Calculated properties

In experiments on Ta2O5 (Amm2), the band gap is 4.0 eV (powder, diffuse reflectance). Calculations on B-Ta2O5 with HSE06 yield a theoretical least direct gap of 4.94 eV.
Calculations on Bi2GeTeO8 (P-1) with HSE06 yield a theoretical least direct gap of 4.29 eV.
With HSEsol, we obtain for GaSi4C4N (R3m) a theoretical least direct gap of 4.22 eV, a density of 3.92 g/cm³ and an energy above competing phases of 37 meV/atom.
With HSE06, we obtain for ordered In0.5Al0.5Sb (R3m) a theoretical least direct gap of 1.17 eV.
With r2SCANh, we obtain for HgTi2O5 (P-1) a theoretical least direct gap of 4.04 eV and a density of 5.70 g/cm³.
Calculations on MgHgAuAlO4 (P2/m) with HSE06 yield a theoretical least direct gap of 1.92 eV and a theoretical band gap with spin-orbit coupling of 1.49 eV.
Calculations on FeRuP8 (C2) with HSE06 yield a theoretical least direct gap of 2.01 eV.
Calculations on GaSiCN (I212121) with r2SCAN yield a theoretical least direct gap of 2.10 eV.
With r2SCAN, we obtain for RbInSn3Ge2 (Pc) a theoretical least direct gap of 0.06 eV.
Calculations on Cu2CdSiSe4 (Pmn2_1) with HSE06 yield a theoretical least direct gap of 1.57 eV.
With HSEsol, we obtain for Ti2V3O10 (Pmn2_1) a theoretical least direct gap of 2.12 eV, a density of 4.63 g/cm³ and an energy above competing phases of 21 meV/atom.
With r2SCANh, we obtain for InPaO3 (Pm-3m) a theoretical least direct gap of 3.29 eV, a theoretical band gap with spin-orbit coupling of 2.93 eV, a density of 7.86 g/cm³ and an energy above competing phases of 176 meV/atom.
Calculations on Mg2GeS3 (P-3m1) with HSE06+D3 yield a theoretical least direct gap of 1.35 eV, a density of 3.43 g/cm³ and an energy above competing phases of 74 meV/atom.
With HSE06, we obtain for AsCl5 (Pmmn) a theoretical least direct gap of 2.39 eV.
Calculations on Pb7Bi4Te13 (P-1) with HSE06 yield a theoretical least direct gap of 1.18 eV.
Calculations on Zn3BeSi2O8 (C2) with HSE06 yield a theoretical least direct gap of 5.25 eV.
Calculations on Ba4Mo6O19 (I23) with HSE06 yield a theoretical least direct gap of 1.58 eV.
Calculations on Bi3Fe2GaO9 (Cc) with r2SCAN+U yield a theoretical least direct gap of 2.65 eV.
In experiments on BeH2 (amorphous), the density is 0.65 g/cm³ (298 K). With HSE06, we obtain for BeH2 (P4_12_12) a theoretical least direct gap of 6.45 eV, a density of 0.78 g/cm³ and an energy above competing phases of 5 meV/atom.
With HSE06, we obtain for Sr6La2Al4O15 (C2) a theoretical least direct gap of 5.47 eV and a density of 4.63 g/cm³.
With HSE06, we obtain for ordered Ta1.25Nb0.75O3 (R3) a theoretical least direct gap of 1.11 eV, a theoretical band gap with spin-orbit coupling of 0.98 eV, a density of 8.42 g/cm³ and an energy above competing phases of -1 meV/atom.
Measurements on BaNb2O6 (C2221) find a band gap of 3.84 eV (powder, diffuse reflectance). With r2SCAN, we obtain for BaNb2O6 (Cm) a theoretical least direct gap of 2.83 eV.
Measurements on NaPTeO5 (P-1) find a band gap of 3.83 eV (powder, 298 K, UV-vis-NIR diffuse reflectance). With HSE06, we obtain for NaPTeO5 (P-1) a theoretical least direct gap of 5.13 eV.
Calculations on GdYH2O2 (P4/nmm) with HSE06 yield a theoretical least direct gap of 3.57 eV and a theoretical band gap with spin-orbit coupling of 3.24 eV.